Computed values

Calculations on Ag replacing Pt in hexagonal LaPtCu<sub>4</sub> (#187) (substituted fraction x = 1/6) with MS-B86bl yield a density of states within about 0.4 eV of the Fermi level of 0.477 states/eV per atom. With WC, we obtain for the (010) surface of Au3In5Sb (Imm2) (7.0 Å film) a computed band gap of 0.00 eV. Calculations on a tetragonal TiTaNbRh(110) slab (#99) (4.5 Å thick layer) with mBEEF yield a density of states within about 0.2 eV of the Fermi level of 1.049 states/eV per atom. With DFT-HSE06, we obtain for the (110) surface of ZrTi2Nb6 (C2/m) (8.3 Å film) a density of states within about 0.2 eV of the Fermi level of 0.875 states/eV per atom. With DFT-HSE06, we obtain for rhombohedral Sc<sub>2</sub>S<sub>3</sub> (#167) a computed widest gap near the Fermi level of 2.584 eV and a computed gap between filled and empty levels of 2.584 eV. In the lab, Sc2S3 (Fddd) shows a band gap of 2.53 eV (powder, diffuse reflection spectroscopy). Calculations on an orthorhombic YPdAs(100) slab (#62) (3.5 Å thick layer) with DFT-HSE06 yield a computed band gap of 0.43 eV. Calculations on In replacing Sn in trigonal YNiSn (#157) (substituted fraction x = 1/9) with DFT-PBEsol yield a density of states within about 0.4 eV of the Fermi level of 0.489 states/eV per atom. Calculations on P replacing Se in rhombohedral NaYSSe (#160) (substituted fraction x = 1/7) with PET-OMat-S (machine-learned potential) yield a substitution energy of 2.51 eV.